FePTe (P21/c) by PBEsol → V/N 16 Å^3/atom
Ca2PtNi3 (R-3m) by MACE-MPA-0 (machine-learned potential) → V/N 16 Å^3/atom
SrPdIrAl5 (Imm2) by HSE06 → V/N 19 Å^3/atom
PdHCl6 (C2/m) by rev-vdW-DF2 → V/N 21 Å^3/atom
Ca3C (Cmme) by r2SCAN → V/N 29 Å^3/atom
MgLi2SiS2Se2 (C2) by PBEsol → V/N 21 Å^3/atom
ordered CdS0.25Te0.75 (P3m1) by PBEsol → V/N 32 Å^3/atom
PtNi2Cu2Al5 (P4mm) by vdW-DF-cx → V/N 13 Å^3/atom
In4Al3N2As5 (R3m) by r2SCAN → V/N 22 Å^3/atom
C12H10CuN12 (P-1) by r2SCAN+D3(BJ) → V/N 10 Å^3/atom; vs experiment: volume = 10.92 Å³/atom (293 K, diffraction)
wurtzite ZnPo, biaxially strained by +3% in the (0001) plane by PET-MAD-S 1.6 (machine-learned potential) → V/N 33 Å^3/atom; vs experiment: unstrained ZnPo (F-43m): volume = 31.39 Å³/atom (diffraction)
Hf3Zr2TiAg6 (Cmm2) by PBEsol → V/N 19 Å^3/atom